Simulation summary

[DFT (LDA)] Zr6BSnSi (P-62c) (remark: doubtful): DOS within ~0.4 eV of EF = 0.731 states/eV per atom
[DFT (r2SCAN)] Ni6Al7In2 (R3, rhombohedral), +2.4% uniaxial strain along [1-100]: DOS within ~0.4 eV of EF = 0.284 states/eV per atom
[r²SCAN+D3(BJ)] CuCl2 (copper(II) chloride) (P-3m1, trigonal): magnetization M = 0.3 μB per atom
[DFT-PBEsol] ZrTe2 (zirconium ditelluride), sheet: lattice parameter a = 3.876 Å, nearest-neighbor distance averaged over all atoms = 2.882 Å, thickness t measured between outermost atomic centres = 3.632 Å, shortest bond length from Zr to its first coordination sphere = 2.882 Å, d_max from Zr to its first coordination shell = 2.882 Å
[MACE-MPA-0 (machine-learned potential)] ZrWC2 (R-3m, rhombohedral): lowest zone-centre optic mode frequency (negative when imaginary) = 78.41 cm^-1
[WC] Fe7W (Im-3m, cubic), +2.25% shear strain between [110] and [001]: DOS within ~0.2 eV of EF = 0.603 states/eV per atom, spin polarization around the Fermi energy = 8.22 %, highest spin moment of any atom = 2.411 Bohr magnetons
[DFT-PBEsol] TiSiC2 (P3m1, trigonal), +1% uniaxial strain along [0001]: lowest zone-centre optic mode frequency (negative when imaginary) = 196.7 cm^-1
[PET-OMat-S (machine-learned potential)] orthorhombic iron diselenide: lowest zone-centre optic mode frequency (negative when imaginary) = 147.0 cm^-1
[PET-OMat-S (machine-learned potential)] Ba2Zr2Co3O8 (I4/mmm, tetragonal) (remark: without LO-TO splitting): highest-frequency Γ mode without LO–TO splitting = 577 cm^-1
[r²SCAN0] TaNbP2 (Imm2), +1% biaxial strain in the (010) plane: calculated electronic band gap = 0.0 eV
[rSCAN] CoAl (Pm-3m), on the lattice of RhAl (remark: doubtful): spin polarization around the Fermi energy = -14.35 %
[PW91] AuNiSeTe (R3m, rhombohedral), at 12 GPa: average vF = 5.980 10⁵ m/s
[RPBE] TiMo2N3 (P-3m1, trigonal), +6.75% shear strain between [0001] and [11-20]: DOS within ~0.4 eV of EF = 0.415 states/eV per atom
[TPSS] Ti2TaW3 (P3m1), -0.8% biaxial strain in the (0001) plane: calculated electronic band gap = 0.0 eV
[PBE+U] CoTiSbO6 (P42nm, tetragonal): atomic volume = 11 Å³/atom
[EAM (force field)] Ti2NiAl5 (P2), at 8 GPa: atomic volume = 15 Å³/atom
[DFT (LDA)] rock-salt scandium nitride: atomic volume = 11 Å³/atom; vs lab value: volume 10.94 Å³/atom (diffraction)
[DFT-PBE] B19 TiPd (Pmma), +1.5% uniaxial strain along [010]: DOS within ~0.2 eV of EF = 1.294 states/eV per atom, average vF = 2.698 10⁵ m/s, total energy per atom referenced to zero strain = 2.245 meV per atom, uniaxial stress (tension positive) = 2.868 GPa
[DFT-PBEsol] α-copper(I) tetrachloroaluminate, +1% uniaxial strain along [001]: total energy per atom referenced to zero strain = 0.121 meV per atom, uniaxial stress (tension positive) = 0.140 GPa
[DFT-PBEsol] PbSn4Se5 (I4/mmm, tetragonal), +2.4% biaxial strain in the (001) plane, other dimensions held (remark: doubtful): total energy per atom referenced to zero strain = 13.45 meV per atom
[DFT-PBE] Tl3AsSe2S (Cm, monoclinic), -1.6% uniaxial strain along [001]: lowest zone-centre optic mode frequency (negative when imaginary) = 22.21 cm^-1
[revTPSS] SnBiSbSe4 (R3m, rhombohedral) (remark: doubtful: it includes the strain energy of another functional's geometry): E_form = -0.1 eV atom⁻¹
[DFT-PBEsol] AlTaO4 (aluminum tantalate) (Cmc21, orthorhombic), +2.25% biaxial strain in the (001) plane, other dimensions held: total energy per atom referenced to zero strain = 14.26 meV per atom, mean biaxial stress (tension positive) = 8.601 GPa
[DFT-PBEsol] HfZrSi2O8 (Pmm2): atomic volume = 11 Å³/atom
[DFT-PBEsol] Sr3HfTiO7 (I4mm, tetragonal), +2.4% uniaxial strain along [100]: atomic volume = 14 Å³/atom
[DFT (LDA)] YScPt2Ga10 (Pmmm, orthorhombic): ρ_calc = 8.485 g cm⁻³, nearest-neighbor distance averaged over all atoms = 2.614 Å, lattice parameter a = 4.250 Å, cell parameter along the b axis = 6.615 Å, unit-cell edge length c = 8.502 Å, ⟨dNN⟩ (Pt site, 8-fold coordination) = 2.539 Å
[GFN1-xTB (tight binding)] PbSe (lead selenide) (Cmcm, orthorhombic) (remark: doubtful: it relaxed to a cell whose proportions differ from the given one's by over 8%): relative energy (rocksalt phase = 0) = -12.25 meV per atom
[DFT-PBEsol] SrPbHfTiO6 (I-4, tetragonal), -2% biaxial strain in the (100) plane (remark: doubtful): me* = 0.78 m_0
[DFT-PBEsol] Fe3C (Pnma), -1.6% biaxial strain in the (001) plane: lattice parameter a = 4.871 Å, cell parameter along the b axis = 6.561 Å, unit-cell edge length c = 4.458 Å, ρ_calc = 8.370 g cm⁻³, nearest-neighbor distance averaged over all atoms = 1.950 Å, shortest bond length from Fe to its first coordination sphere = 1.941 Å; vs lab value: Fe3C (Pnma): a = 5.084, b = 6.751, c = 4.516 Å (240 K, diffraction, on the paper's own axes); unstrained Fe3C (cohenite (cementite), Pnma): density 7.68 g/cm³ (calculated from cell, X-ray)
[DFT-PBEsol] InAlBi2 (R-3m): DOS within ~0.2 eV of EF = 0.581 states/eV per atom, average vF = 8.695 10⁵ m/s
[SCAN] Pb8S6SeTe (R-3m, rhombohedral): atomic volume = 28 Å³/atom
[PET-OMAD-S (machine-learned potential)] Hf4AlN3 (P63/mmc, hexagonal): compression modulus = 186 GPa